Calculated properties

UCoNi in Imma, (011) surface | r²SCAN | specific surface energy 1.98 J/m2
Al1 Ga2 N3 in Imm2 | r²SCAN | shear modulus G 119 GPa | Young's modulus E 297 GPa
In2 Sb4 Sn1 Zn1 in I-42m | r2SCAN+rVV10 | computed lowest direct bandgap 0.11 eV | computed E_gap with SO coupling 0.00 eV
Ba1 F6 Ni2 in P-31m | r2SCAN+U | D_calc 4.48 g/cm³ | E_hull (compound itself excluded from the hull) 28 meV atom⁻¹
Ba15MgO4F24 in Cm, (24-1) surface | r²SCAN | specific surface energy 0.35 J/m2
Cl4 Gd2 S1 in C2/c | r²SCAN | cell volume per atom 23.9 Å³ per atom
Ag2 Hg1 Sn1 Te4 in I-4, neutral Ag vacancy | r2SCAN+rVV10 | vacancy-induced change in total magnetic moment 0.00 μB
Ba8 Bi4 O17 in Cm | HSE06 | cell volume per atom 18.0 Å³ per atom
TcAlGe in I4/mmm | r²SCAN | cell volume per atom 16.1 Å³ per atom
ordered MgSn0.5Ge0.5P2 in I-4, (110) facet | r2SCAN+rVV10 | electron affinity at the semilocal level 3.78 eV | ionization potential (semilocal DFT) 5.61 eV
Fe1 Zn3 Zr4 in P4/mmm, (104) facet, slab: large | RPBE | ΔE_H (RPBE) -0.79 eV
Ba3 Ga2 O6 in P2_1/c | r²SCAN | formation energy from the elements -2.59 eV per atom
V3CrIr4 in P4/mmm | r²SCAN | shear modulus G 137 GPa | Young's modulus E 353 GPa
In1 S3 Sn1 in P-31m, (0001) facet | r2SCAN+rVV10 | IP 6.01 eV
cobalt blue (CoAl2O4) | r2SCAN+rVV10 | D_calc 4.46 g/cm³ | E_hull (compound itself excluded from the hull) -5 meV atom⁻¹ | cohesive energy per atom 6.18 eV per atom; vs experimental value: density 4.37 g/cm³ (cubic)
B26 N27 W1 in Cm | r²SCAN | computed energy gap 0.88 eV
Bi1 Pd2 Po1 in P-6m2, (11-20) facet | r2SCAN+rVV10 | specific surface energy 0.87 J/m2
full-Heusler Ni2HfSn in Fm-3m | r²SCAN | shear modulus G 57 GPa | Young's modulus E 153 GPa
Ge1 Mg1 O6 Te1 in P312 | r²SCAN | shear modulus G 79 GPa | Young's modulus E 199 GPa
Ge2 Mn2 Y1 in I4/mmm | r²SCAN | D_calc 6.31 g/cm³ | cohesive energy per atom 4.26 eV per atom | density of states at the Fermi level 0.484 per eV per atom; vs experimental value: Ge2 Mn2 Y1 (ThCr2Si2 type, I4/mmm): density 6.63 g/cm³ (powder, 293 K, from lattice constants, neutron diffraction)
Rb2 Te2 Zn1 in Ibam | r²SCAN | shear modulus G 8 GPa | Young's modulus E 21 GPa
B1 Ti1 W1 in Cmcm, (010) facet | r²SCAN (remark: on the Ti side of (010), O nearest to Ti, H to B) | H2O dissociation barrier relative to the adsorbed molecule at the r2SCAN level 0.18 eV | TS energy for H2O bond scission calculated with the r2SCAN meta-GGA -0.702 eV
Ge3 Nb1 Ta4 in I4/mcm, (001) facet | r²SCAN | E_vac − EF 3.85 eV
Fe4 Ir1 in R-3m | r²SCAN | computed energy gap 0.00 eV
ilmenite-type lithium metaniobate, (0001) facet | r2SCAN+rVV10 | specific surface energy 0.48 J/m2
Ag1 Sb2 Te4 in R-3m | r2SCAN+D4 | shear modulus G 15 GPa | Young's modulus E 39 GPa
Cd2 In1 Li1 Se4 in Pmn2_1 | r²SCAN | D_calc 4.98 g/cm³ | E_hull (compound itself excluded from the hull) -1 meV atom⁻¹ | cohesive energy per atom 2.94 eV per atom
Ba2 Ge1 Pd2 in Fdd2 | r²SCAN | cell volume per atom 26.3 Å³ per atom
Cs2 Ge2 S5 in C2/c | r2SCAN+rVV10 | cell volume per atom 31.1 Å³ per atom; vs experimental value: volume 31.46 Å³/atom (294 K, diffraction)
Cu3 Si2 Sr1 in C2/m, (100) facet | r²SCAN | specific surface energy 1.15 J/m2
Ba2 O5 S1 in C2/m | r²SCAN | formation energy from the elements -2.50 eV per atom
NdIO5 in C2/c, (11-2) surface | r²SCAN (remark: 4f levels left out) | IP 6.95 eV